{"formula": "4H-germanium(10-10)", "case": "10.4 Å slab, dangling bonds saturated with H", "xc": "hybrid DFT (HSE06)", "E_vac − E_VBM [eV]": 4.67}
{"formula": "alpha-germanium monosulfide", "xc": "PBE0@PBE", "computed minimum direct band gap [eV]": 2.415, "lab value": "smallest direct gap 1.6 eV (single crystal, room-temperature absorption)"}
{"formula": "CoNiSi₄", "sg": "Pmmn", "case": "Cu replacing Co, sublattice concentration 1/4", "xc": "DFT-PBE", "remark": "doubtful: it includes the strain energy of another functional's geometry", "substitution energy E_sub [eV]": 2.19}
{"formula": "In₂TeS", "sg": "Pmn2₁", "xc": "DFT-PBEsol", "unit-cell edge length a [angstrom]": 4.177, "b-axis lattice constant [angstrom]": 11.11, "lattice parameter c [angstrom]": 4.634, "calculated density [g/cm^3]": 6.016, "mean distance to the closest neighbouring atom [angstrom]": 2.667, "minimum interatomic distance [angstrom]": 2.509}
{"formula": "Ca₂HfZrS₆", "sg": "R3", "case": "neutral Ca interstitial, periodic cell with 30 atoms", "xc": "DFT-PBE", "largest displacement magnitude among host-lattice atoms [angstrom]": 0.436}
{"formula": "CaMgF₄", "sg": "P4/mmm", "xc": "PET-MAD-S 1.6 (machine-learned potential)", "excess enthalpy over a mechanical mixture of Fm-3m CaF₂ and Fm-3m MgF₂ [meV per atom]": 44.73}
{"formula": "NbMo₂", "sg": "Fmmm", "xc": "DFT-PBEsol", "unit-cell edge length a [angstrom]": 3.167, "b-axis lattice constant [angstrom]": 4.507, "lattice parameter c [angstrom]": 13.42, "calculated density [g/cm^3]": 9.872, "mean distance to the closest neighbouring atom [angstrom]": 2.703, "minimum interatomic distance [angstrom]": 2.678}
{"formula": "Ta₂NbN₃", "sg": "P-62c", "case": "Sb replacing Ta (6-fold site), sublattice concentration 1/12", "xc": "DFT (r2SCAN)", "substitution energy E_sub [eV]": 7.09}
{"formula": "Sc₂Ni₂Sn(100)", "sg": "P4/mbm", "case": "3.5 Å thick layer", "xc": "DFT (LDA)", "work function [eV]": 2.92}
{"formula": "MoGeSi(100)", "sg": "I4mm", "case": "6.6 Å thick layer", "xc": "DFT-PBE", "mean distance to the closest neighbouring atom [angstrom]": 2.579, "vertical distance between the film's topmost and bottommost nuclei [angstrom]": 5.095, "minimum interatomic distance [angstrom]": 2.531}
{"formula": "Cu3Ti-type Cu₃Sn(001)", "case": "9.6 Å thick layer", "xc": "DFT-PBEsol", "specific surface energy [J m⁻²]": 0.98}
{"formula": "Hf₂TiCN₂", "sg": "P-3m1", "xc": "DFT-PBE", "elastic stiffness coefficient c33 [GPa]": 465.8, "elastic stiffness coefficient c44 [GPa]": 182.5, "VRH Poisson's ratio": 0.220, "longitudinal wave velocity of the polycrystalline aggregate [km/s]": 6.714, "polycrystalline transverse sound velocity [km/s]": 4.024, "θ_D from elastic constants [K]": 588.7}
{"formula": "Nb₄Si₃C", "sg": "Pm-3m", "xc": "DFT-PBE", "calculated density [g/cm^3]": 6.217, "mean distance to the closest neighbouring atom [angstrom]": 2.500, "unit-cell edge length a [angstrom]": 5.000, "average distance between C and its 6 nearest neighbours [angstrom]": 2.500, "average distance between Si and its 6 nearest neighbours [angstrom]": 2.500}
{"formula": "YSc2InN4", "sg": "P4mm", "case": "neutral N vacancy (next to 1 In, 1 Sc and 4 Y), 32-atom cell, from the pure elements", "xc": "DFT-PBE", "formation energy E_f [eV]": 2.79}
{"formula": "B2 TiRu", "sg": "Pm-3m", "case": "neutral Ru vacancy, periodic cell with 32 atoms", "xc": "optB86b-vdW", "DOS within ~0.4 eV of E_F [states/eV per atom]": 0.394}
{"formula": "galena (PbS)", "sg": "Fm-3m", "xc": "DFT-PBEsol", "formation enthalpy [eV atom⁻¹]": -0.55, "lab value": "formation enthalpy -0.5203 eV/atom (298 K)"}